{"formula": "Ag2RhBr6", "sg": "P-31m", "case": "neutral oxygen at an interstitial site (O_i), 27-atom supercell", "xc": "r2SCAN+rVV10", "electronic density of states near the Fermi level (within about 0.4 eV) [states/eV per atom]": 0.710}
{"formula": "YInI6", "sg": "C2", "xc": "PET-OMAD-S+D3(BJ) (machine-learned potential)", "incompressibility [GPa]": 17}
{"formula": "Mg5P8", "sg": "C2/m", "case": "Be substituting for Mg (site 3 of 3), 1 in 20", "xc": "mBEEF", "remark": "doubtful: it includes the strain energy of another functional's geometry", "energy of substitution [eV]": 2.03}
{"formula": "Ti3TaNb2Ge4", "sg": "Amm2", "xc": "r2SCAN meta-GGA", "ΔHf [eV/atom]": -0.63}
{"formula": "ordered Sn0.375Si0.625", "sg": "P-4m2", "case": "aluminum substituting for tin (AlSn) (site 2 of 2), sublattice concentration 1/12", "xc": "MACE-MPA-0 (machine-learned potential)", "energy of substitution [eV]": -0.02}
{"formula": "TaNb5Mo6", "sg": "Immm", "case": "(001) surface, 20.3 Å film", "xc": "r2SCAN meta-GGA", "γ_surf [J/m2]": 2.74}
{"formula": "Cd2ZnSe3", "sg": "Imm2", "case": "bromine substituting for selenium (BrSe) (next to 2 Cd and 2 Zn), sublattice concentration 1/15", "xc": "DFT-LDA", "calculated largest spacing between adjacent energy levels near the Fermi level [eV]": 0.559, "calculated energy separation between the highest filled and lowest empty states [eV]": 0.000, "measured": "undoped Cd2ZnSe3 (alloy, P63mc): band gap 1.99 eV (295 K, photoluminescence)"}
{"formula": "Sc6FeSe2", "sg": "P-62m", "case": "(10-10) slab, 6.3 Å thick film", "xc": "HSE06 hybrid DFT", "remark": "doubtful: it includes the strain energy of another functional's geometry", "γ_surf [J/m2]": 0.64}
{"formula": "ordered In0.875Ga0.125P0.875Sb0.125", "sg": "Cm", "case": "neutral antisite indium on the phosphorus sublattice (InP) (site 1 of 7), relative to the pure elements, supercell of 32 atoms", "xc": "HSE06 hybrid DFT", "remark": "doubtful: it includes the strain energy of another functional's geometry", "energy of formation [eV]": 2.69}
{"formula": "chalcopyrite zinc germanium diarsenide", "case": "tantalum substituting for germanium (TaGe), sublattice concentration 1/8", "xc": "DD-RSH-CAM", "remark": "doubtful", "calculated largest spacing between adjacent energy levels near the Fermi level [eV]": 0.531, "measured": "undoped ZnGeAs2 (chalcopyrite, I-42d): band gap 1.15 eV (at Γ)"}
{"formula": "InNbO4", "sg": "P2/c", "case": "Na substituting for In, 1 in 4", "xc": "HSE06 hybrid DFT", "remark": "doubtful: it includes the strain energy of another functional's geometry", "energy of substitution [eV]": 5.05}
{"formula": "YTi2Al4", "sg": "I4/mmm", "xc": "DFT (PBEsol)", "remark": "without LO-TO splitting", "highest optical phonon frequency at Γ [1/cm]": 358}